First-principles data

HSE06@PBE run on 4H-SiC, +4.5% biaxial strain in the (0001) plane finished: theoretical band gap = 2.75 eV; vs observed: unstrained SiC (4H, P63mc): band gap 3.26 eV (below 5 K)
PET-OMAD-S (machine-learned potential) run on ZnHgSTe (space group Pmm2) finished: volume = 26.4 Å³/atom
PET-MAD-S 1.6+D3(BJ) (machine-learned potential) run on W2Mo2S5Se3 (space group P3m1) (remark: without LO-TO splitting) finished: top optical phonon = 430 cm-1
PBEsol run on L21 Cu2NiSn finished: density of states within about 0.2 eV of the Fermi level = 0.420 states/eV per atom, mean Fermi velocity = 7.613 10⁵ m/s
PET-OMat-S (machine-learned potential) run on Mn3Co6Zn2Sb (space group P-3m1) finished: shear modulus (Hill average) = 84.52 GPa, Young's modulus (Hill average) = 215.9 GPa, elastic constant C11 = 303.7 GPa, elastic constant C12 = 98.84 GPa, elastic constant C13 = 80.37 GPa, elastic constant C33 = 325.8 GPa
LDA run on Sn2AsBr (space group Amm2), -1.5% uniaxial strain along [100] finished: mean Fermi velocity = 4.614 10⁵ m/s, energy relative to the unstrained cell = 0.978 meV/atom, uniaxial stress, positive in tension = -0.618 GPa
LDA run on MnPS3 (space group C2/m), +3% biaxial strain in the (001) plane finished: net moment = 0.00 μB/atom
GFN1-xTB (tight binding) run on SnCSi6 (space group R3m) finished: shear modulus (Hill average) = 31.31 GPa, Young's modulus (Hill average) = 84.87 GPa, elastic constant C11 = 143.4 GPa, elastic constant C12 = 68.99 GPa, elastic constant C13 = 74.29 GPa, elastic constant C33 = 160.8 GPa
PBE run on beta-Sn3N4 (space group P63/m) finished: volume = 17.2 Å³/atom
AM05 run on TlGaPAs (space group Pmm2), +1.5% biaxial strain in the (001) plane (remark: without LO-TO splitting) finished: top optical phonon = 298 cm-1
r²SCAN+rVV10 run on HfBr4 (space group P-43m) finished: volume = 36.2 Å³/atom
rigid-ion Morse (force field) run on CoCr2O4 (space group F-43m), -0.75% biaxial strain in the (111) plane finished: volume = 10.4 Å³/atom; vs observed: unstrained CoCr2O4 (Fd-3m): volume 10.34 Å³/atom (diffraction)
PBE run on Mo6FeCo6 (space group R-3m) finished: lattice constant a = 4.755 Å, lattice constant c = 25.37 Å
PET-OMat-S (machine-learned potential) run on ordered Mg0.25Zn0.75O (space group P3m1), +1% biaxial strain in the (0001) plane finished: volume = 12.5 Å³/atom
HSE06@PBE run on SnHfSiO6 (space group P2) finished: theoretical smallest direct gap = 5.254 eV
PBEsol run on NbW3 (space group Fm-3m) finished: lattice constant a = 6.354 Å, density = 16.68 g/cm³, mean distance to the nearest neighbour = 2.752 Å
PBEsol run on ordered Ta0.6Nb0.4N (space group Amm2), -1% biaxial strain in the (001) plane finished: theoretical band gap = 0.00 eV
r2SCAN run on InGaAl2S5O (space group P1), -3% biaxial strain in the (001) plane (remark: doubtful) finished: mean electron mass = 0.59 m_e
PBE run on In6SbBi (space group P-6m2) finished: density = 6.707 g/cm³, mean distance to the nearest neighbour = 3.176 Å, lattice constant a = 5.488 Å, lattice constant c = 9.679 Å, mean distance from the In site to its first shell of neighbours = 3.479 Å
PBEsol run on Zr4InAlN2 (space group P-6m2), +1% biaxial strain in the (0001) plane finished: volume = 16.8 Å³/atom
SevenNet-l3i5 (machine-learned potential) run on Zn2HfZrO6 (space group P4/mmm) finished: volume = 14.0 Å³/atom
PBE run on ordered MgS0.6Te0.4 (space group I-4m2) finished: mean electron mass = 0.23 m_e
PBE run on Pb2Ti2P3Cl3 (space group P-6m2), at 0.5 GPa finished: lattice constant a = 6.334 Å, lattice constant c = 6.060 Å, density = 5.595 g/cm³, mean distance to the nearest neighbour = 2.638 Å, shortest distance from Pb to its first shell of neighbours = 3.167 Å, longest distance from Pb to its first shell of neighbours = 3.883 Å
PBE run on MgMnZnN3 (space group Cc), +2.4% biaxial strain in the (100) plane finished: volume = 12.1 Å³/atom